{"formula": "chalcopyrite AlCuSe2", "xc": "r2SCAN meta-GGA", "magnetic moment per atom [μB per atom]": 0.00}
{"formula": "trigonal ZrTe2", "sg": "P-3m1", "xc": "vdW-DF3-opt2", "mean atomic volume [Å^3/atom]": 29.5}
{"formula": "FeTi2O2(PO4)2", "sg": "P21/c", "xc": "r2SCAN+U", "remark": "the magnetic order is undecided", "magnetic moment per atom [μB per atom]": 0.27}
{"formula": "La4MgTi3O12", "sg": "P-1", "xc": "r2SCAN meta-GGA", "magnetic moment per atom [μB per atom]": 0.10}
{"formula": "tetragonal Ga2Fe5Si", "sg": "P4/mmm", "xc": "r2SCAN meta-GGA", "largest local moment [Bohr magnetons]": 2.84, "volume magnetization μ0M [T]": 1.40, "magnitude of the spin polarization at the Fermi level [%]": 49, "magnetic energy difference ΔE = E_other − EFM (lowest-energy other order) [meV per magnetic atom]": 9}
{"formula": "orthorhombic GaLaOSe2", "sg": "Pca21", "xc": "r2SCAN meta-GGA", "fully quasi-harmonic mean linear thermal expansivity at T = 300 K computed with r2SCAN [ppm/°C]": 10.8, "proportion of the positive part of the thermal expansion coefficient α at 300 K cancelled by phonons with Grüneisen parameter γ < 0, from the r2SCAN functional [%]": 0.00}
{"formula": "orthorhombic La2SrO4", "sg": "Cmce", "case": "(100) surface plane", "xc": "r2SCAN meta-GGA", "γ_surf [J m-2]": 0.45}
{"formula": "triclinic Ta2S9", "sg": "P-1", "xc": "r2SCAN+rVV10", "bulk modulus B0 [GPa]": 22}
{"formula": "orthorhombic Zn2CdMg2Se5", "sg": "Imm2", "xc": "HSE06 hybrid DFT", "E_f [eV/atom]": -1.06}
{"formula": "rhombohedral Cr3GaMg2S8", "sg": "R-3m", "case": "temperature: 300", "xc": "Boltzmann equation in PET-OMat, on a structure that the potential relaxed and DFT didn't", "average fractional linewidth Γ/ω at T = 300 K from the phonon BTE with an ML potential [%]": 1.09, "coherence (tunnelling) conductivity normalised to total κL at 300 K (BTE, MLIP force constants) [%]": 3.99, "fractional four-phonon scattering rate Γ4/Γ_tot of heat-carrying phonons at 300 K from the Boltzmann transport equation (BTE) using an ML interatomic potential [%]": 5.5, "Λ50 at 300 K (phonon BTE, MLIP) [nm]": 84.2}
{"formula": "Mn2CrSbO6", "sg": "P21/c", "xc": "r2SCAN meta-GGA", "mean atomic volume [Å^3/atom]": 10.6, "measured": "volume = 10.63 Å³/atom (300 K, diffraction)"}
{"formula": "rhombohedral CdAg6", "sg": "R-3", "case": "(10-10) surface plane", "xc": "r2SCAN meta-GGA", "work function [eV]": 4.25}
{"formula": "cubic Pt2Tl2O7", "sg": "Fd-3m", "case": "(110) surface plane", "xc": "r2SCAN meta-GGA", "γ_surf [J m-2]": 1.82}
{"formula": "monoclinic Ag2CO3", "sg": "P21/m", "case": "(100) surface plane", "xc": "r2SCAN+rVV10", "γ_surf [J m-2]": 0.54}
{"formula": "rhombohedral Bi4Te5S", "sg": "R-3m", "xc": "r2SCAN meta-GGA", "electronic part of the relative permittivity (εel)": 20.65}
{"formula": "monoclinic ThCu2K2S4", "sg": "C2/m", "xc": "a photodiode's simulation (drift-diffusion, with HSE06's gap and carriers and r2SCAN's spectrum)", "remark": "for evenly absorbed light, since the calculation absorbs none", "photodiode f_3dB [GHz]": 0.9721, "J_sat [A/cm²]": 243.5}